crystal  symmetry  case  method  result  measured
orthorhombic HfZr2CN2  Imm2  Cl-for-N substitution (Cl_N) (site 1 of 2), 25% Cl doping  DFT (PBE)  unit cell dimension a 3.345 Å; b-axis lattice constant 4.745 Å; lattice constant c 10.14 Å; ⟨d⟩ from the doped site to its 6 NNs 2.619 Å; relative change in mean atomic volume 9.040 %  -
TiPdSi2  Pmn21  Al substituting for Si (next to 4 Pd, 4 Si and 3 Ti), 1 in 16  DFT (PBEsol)  unit cell dimension a 3.917 Å; b-axis lattice constant 5.725 Å; lattice constant c 5.052 Å; ⟨d⟩ from the doped site to its 11 NNs 2.698 Å; relative change in mean atomic volume 0.365 %  -
tetragonal YTiGe  P4/nmm  -  DFT (r2SCAN)  unit cell dimension a 4.058 Å; lattice constant c 7.652 Å  a = 4.034, c = 7.6 Å (powder X-ray diffraction)
Hg2Zn2S3Se  P3m1  -  DFT (PBEsol)  unit cell dimension a 3.992 Å; lattice constant c 13.35 Å  -